## orthorhombic NaSc(SeO3)2 [#62], geometry optimized with r2SCAN
B3LYP results
calculated lowest direct bandgap: 5.81 eV
expt.: optical gap 5.5 eV (298 K, UV-vis diffuse reflectance)

## 1T-ZrSe2 [P-3m1], on the r2SCAN+rVV10 structure
G0W0@PBE results
calculated lowest direct bandgap: 2.02 eV
expt.: smallest direct gap 1.61 eV

## monoclinic Na2In2GeS6 [#9], geometry optimized at the r²SCAN+rVV10 level
r2SCAN0 results
calculated lowest direct bandgap: 4.34 eV
expt.: band gap 3.17 eV (powder, 298 K, UV-vis diffuse reflectance)

## orthorhombic K2CuNbS4 [#70], geometry optimized at the r²SCAN+rVV10 level
DD-r2SCANH with spin-orbit coupling results
calculated lowest direct bandgap: 3.93 eV